DFT results

formula & space group & case & theory & atomic volume [Å³/atom] & experimental value \\
\hline
hexagonal AlHf$_4$C$_3$ & P6$_3$/mmc, #194 & - & r2SCAN & 14.6 & - \\
orthorhombic GaNbGe & Fdd2, #43 & - & r2SCAN+rVV10 & 16.1 & - \\
fcc Co & - & NSP calculation & r2SCAN & 9.9 & Co (Fm-3m): volume 11.13 Å³/atom (291 K, diffraction) \\
RbBS3 & P21/c & - & r2SCAN+rVV10 & 22.9 & volume 23.33 Å³/atom (diffraction) \\
monoclinic CdMg$_2$Se$_3$ & Cc, #9 & - & r2SCAN & 27.0 & - \\
orthorhombic Y$_3$Gd$_5$O$_{12}$ & I2$_1$2$_1$2$_1$, #24 & - & r2SCAN & 15.4 & - \\
RuBe7Ge8As16 & P1 & - & r2SCAN & 20.1 & - \\
triclinic Cu$_3$RuSi$_8$P$_{12}$ & P1, #1 & - & r2SCAN & 17.9 & - \\
monoclinic LaSbO$_4$ & P2$_1$/c, #14 & - & r2SCAN+rVV10 & 14.6 & - \\
tetragonal SnRh$_4$La$_2$Sb$_3$ & P-4m2, #115 & - & r2SCAN & 21.7 & - \\
beta-CdP2 & P43212 & - & HSEsol & 22.7 & volume 23.04 Å³/atom (diffraction) \\
orthorhombic FeDyO$_3$ & Pnma, #62 & - & r2SCAN+U & 11.2 & volume 11.31 Å³/atom (293 K, diffraction) \\